Simulation summary

According to GGA-PBEsol, LuLi intermetallic (Pm-3m) has a volume of 23 Å³/atom.
As measured, ZrTe (P-6m2) has a volume of 23.68 Å³/atom (diffraction). According to GGA-PBEsol, WC-type zirconium monotelluride has a volume of 23 Å³/atom.
When Au (Fm-3m) is measured, the volume is 16.88 Å³/atom (293 K, diffraction). According to vdW-DF-cx, Au (Fm-3m) has a volume of 18 Å³/atom.
In the lab, CoSi2 (Fm-3m) at ambient pressure shows a volume of 12.87 Å³/atom (diffraction). According to GGA-PBE, CaF2-type cobalt disilicide (under 4 GPa pressure) has a volume of 13 Å³/atom.
According to GGA-PBEsol, ordered Mg0.75Zn0.25F2 (Immm) has a volume of 11 Å³/atom.
According to GFN1-xTB (tight binding), beryllium telluride (BeTe) (F-43m) ((001) biaxial strain, ε = +1.5%) has a volume of 22 Å³/atom.
Experiment gives Ca3PCl3 (Pm-3m) a volume of 26.22 Å³/atom (diffraction). According to PET-MAD-S 1.6+D3(BJ) (machine-learned potential), Ca3PCl3 (Pm-3m) has a volume of 26 Å³/atom.
At the SevenNet-l3i5 (machine-learned potential) level, D022 titanium trialuminide shows a volume of 16 Å³/atom.